Calculated properties

| compound | space group | case | functional | remark | result | lab value |
|---|---|---|---|---|---|---|
| Ag5Al4 | P-1, #2 | - | SCAN+rVV10 | - | average DOS within approximately ±0.2 eV of the Fermi level 0.204 states/eV per atom | - |
| CrRu5Si4 | P4/mmm | - | PET-OMat-S (machine-learned potential) | not the ground state | cell volume per atom 12.7 Å³ per atom | - |
| Sn3Ge2C7 | P3m1, #156 | - | HSE06 hybrid DFT | doubtful: it includes the strain energy of another functional's geometry | formation energy 1.05 eV per atom | - |
| ZnSiP2 | Aem2, #39 | - | GW (G₀W₀@PBEsol) | - | computed Eg^dir 0.875 eV | ZnSiP2 (I-42d): smallest direct gap = 2.96 eV (300 K, electroreflectance) |
| UIr | P21/c | +3% uniaxial strain along [010] | DFT (PBEsol) | - | average DOS within approximately ±0.4 eV of the Fermi level 2.465 states/eV per atom; DOS spin polarization near EF 44.37 %; largest local magnetic moment (spin contribution) 1.226 μ_B; energy relative to the unstrained structure 3.098 meV/atom; σ_uniaxial (tensile > 0) 1.821 GPa | unstrained UIr (P21/c): ordered moment = 0.6 μB (for U) |
| WN | P63mc, #186 | - | PET-OMAD-S (machine-learned potential) | - | cell volume per atom 10.0 Å³ per atom | WN (P-6m2): volume = 10.23 Å³/atom (diffraction) |
| SnWSe4 | P2/m | - | r2SCAN+rVV10 | - | ρ_calc 7.091 g/cm3; average nearest-neighbor distance 2.565 angstrom; a-axis lattice constant 5.924 angstrom; cell length b 3.595 angstrom; c 6.808 angstrom; interaxial angle β in the conventional cell 92.51 deg | - |
| 1T-SnSe2 | P-3m1 | -0.75% biaxial strain in the (10-10) plane | r2SCAN+D3(BJ) | - | computed Eg^dir 1.483 eV | unstrained SnSe2 (CdI2 type, P-3m1): smallest direct gap = 1.62 eV (single crystal, 300 K, forbidden direct transitions, optical absorption edge) |
| K2ScTlCl6 | R3 | R3 order with 20% unlike pairs | PET-OMat-S (machine-learned potential) | - | cell volume per atom 32.6 Å³ per atom | - |
| Mg2Y3 | P4/mmm, #123 | under an applied pressure of 6 GPa | optPBE-vdW | - | cell volume per atom 25.2 Å³ per atom | - |
| MnV2S2Se2 | C2/m | spins up-up-down | HSE12s | - | computed band-gap energy 0.00 eV | - |
| Cr2Au5Si | Pbam | - | DFT (PBEsol) | not the ground state | net spin moment 0.90 μ_B/atom | - |
| AuNi2InSn4 | P-3m1 | -1% biaxial strain in the (11-20) plane | HSE06 hybrid DFT | - | average DOS within approximately ±0.2 eV of the Fermi level 0.349 states/eV per atom; energy relative to the unstrained structure 2.289 meV/atom; average in-plane stress (tensile positive) -1.734 GPa | - |
| Mg2PtSn | Cmc21 | - | TM | - | average DOS within approximately ±0.2 eV of the Fermi level 0.337 states/eV per atom | - |
| Mo2ZrVSe8 | Pmm2 | - | HSE06+D3(BJ) | - | computed band-gap energy 0.00 eV | - |
| NbNi4Pd2Zn | P-4m2, #115 | - | DFT (PBEsol) | - | formation energy -0.31 eV per atom | - |
| Al5Ga3P4As4 | P1, #1 | - | DFT (PBEsol) | - | cell volume per atom 17.3 Å³ per atom | - |
| MoNi5Al4 | P4/mmm, #123 | +1.5% (001) biaxial strain, out-of-plane dimension fixed | MS2 | - | average DOS within approximately ±0.2 eV of the Fermi level 0.634 states/eV per atom | - |
| RhNiCuAl | Pmmm, #47 | - | r2SCAN meta-GGA | - | computed band-gap energy 0.00 eV | - |
| RuPd3Ge2Si2 | P4mm | - | MACE-MPA-0 (machine-learned potential) | - | cell volume per atom 14.8 Å³ per atom | - |
| Pd2AuTe6 | P-31m, #162 | (0001) biaxial strain, ε = -1.2% | vdW-DF | - | computed band-gap energy 0.00 eV | - |
| MgSnBr6 | P312 | - | PET-MAD-S 1.6 (machine-learned potential) | - | wavenumber of the lowest-lying optical phonon at the Brillouin zone centre (negative if imaginary) 64.68 1/cm | - |
| Ge4Sb2S7 | R-3m, #166 | uniaxial strain ∥ [1-100]: -1% | r2SCAN+rVV10 | - | energy relative to the unstrained structure 0.683 meV/atom; σ_uniaxial (tensile > 0) -0.989 GPa | - |
| CaCu2SiTe3S | Pc, #7 | - | M06-SX | - | computed Eg^dir 2.496 eV; median energy of optical transitions 5.238 eV | - |